First-principles data

- monoclinic SnCu4GeS6 [No. 8]: DFT-PBEsol length of lattice vector a 6.491 angstrom, cell length b 11.23 angstrom, cell parameter along the c axis 6.493 angstrom, crystal density 4.714 g/cm3, ⟨dNN⟩ 2.269 angstrom, lattice angle β of the conventional cell 108.3 deg
- SnMoS4 [Cm]: rVV10 length of lattice vector a 11.78 angstrom, cell length b 3.442 angstrom, cell parameter along the c axis 6.425 angstrom, crystal density 4.436 g/cm3, ⟨dNN⟩ 2.469 angstrom, lattice angle β of the conventional cell 99.69 deg
- wurtzite SiGe [No. 186]: hybrid DFT (HSE06) length of lattice vector a 3.910 angstrom, cell parameter along the c axis 6.455 angstrom, crystal density 3.914 g/cm3, ⟨dNN⟩ 2.399 angstrom, shortest bond length from Ge to its first coordination sphere 2.399 angstrom, longest Ge–X distance (X = first-shell neighbor) 2.416 angstrom
- orthorhombic Zn2Mg2STe3 [No. 25], +1% [100] uniaxial strain: DFT (r2SCAN) length of lattice vector a 4.330 angstrom, cell length b 8.693 angstrom, cell parameter along the c axis 6.052 angstrom, crystal density 4.332 g/cm3, ⟨dNN⟩ 2.552 angstrom, shortest bond length from S to its first coordination sphere 2.455 angstrom
- tetragonal LuSb2O4Cl [No. 123]: DFT (r2SCAN) length of lattice vector a 3.745 angstrom, cell parameter along the c axis 8.754 angstrom, crystal density 7.006 g/cm3, ⟨dNN⟩ 2.313 angstrom, shortest bond length from Sb to its first coordination sphere 2.149 angstrom, longest Sb–X distance (X = first-shell neighbor) 2.149 angstrom
- cubic Zn3BeS4 [No. 215]: DFT (r2SCAN) length of lattice vector a 5.259 angstrom, crystal density 3.806 g/cm3, ⟨dNN⟩ 2.213 angstrom
- InS [Pnnm]: DFT (r2SCAN) length of lattice vector a 4.707 angstrom, cell length b 10.66 angstrom, cell parameter along the c axis 3.964 angstrom, crystal density 4.906 g/cm3, ⟨dNN⟩ 2.524 angstrom; vs experiment: a = 4.443, b = 10.642, c = 3.94 Å (diffraction, on the paper's own axes), density = 5.2 g/cm³ (orthorhombic, 298 K)
- monoclinic KH2N [No. 11]: DFT (r2SCAN) length of lattice vector a 4.553 angstrom, cell length b 3.753 angstrom, cell parameter along the c axis 6.170 angstrom, crystal density 1.745 g/cm3, ⟨dNN⟩ 1.454 angstrom, lattice angle β of the conventional cell 95.83 deg; vs experiment: a = 4.586, b = 3.904, c = 6.223 Å (on the paper's own axes), density = 1.64 g/cm³ (298 K)
- orthorhombic Cu2GeS2Se [No. 44], -0.5% isotropic strain within the (001) plane: DFT (r2SCAN) length of lattice vector a 3.811 angstrom, cell length b 11.21 angstrom, cell parameter along the c axis 5.410 angstrom, crystal density 4.928 g/cm3, ⟨dNN⟩ 2.277 angstrom, shortest bond length from Ge to its first coordination sphere 2.222 angstrom
- α′-digallium trisulfide [No. 9]: DFT (r2SCAN) length of lattice vector a 11.26 angstrom, cell length b 6.457 angstrom, cell parameter along the c axis 7.060 angstrom, crystal density 3.561 g/cm3, ⟨dNN⟩ 2.247 angstrom, lattice angle β of the conventional cell 121.1 deg; vs experiment: a = 11.117, b = 6.404, c = 7.03 Å (powder, X-ray diffraction, on the paper's own axes), density = 3.75 g/cm³
- La3RuZn2 [P4/mmm]: DFT (r2SCAN) length of lattice vector a 3.634 angstrom, cell parameter along the c axis 11.45 angstrom, crystal density 7.125 g/cm3, ⟨dNN⟩ 3.145 angstrom, shortest bond length from Ru to its first coordination sphere 3.094 angstrom, longest Ru–X distance (X = first-shell neighbor) 3.094 angstrom
- triclinic KHTe [No. 1]: DFT-PBEsol length of lattice vector a 5.590 angstrom, cell length b 5.611 angstrom, cell parameter along the c axis 6.099 angstrom, crystal density 3.317 g/cm3, ⟨dNN⟩ 2.192 angstrom, mean Te NN distance 2.874 angstrom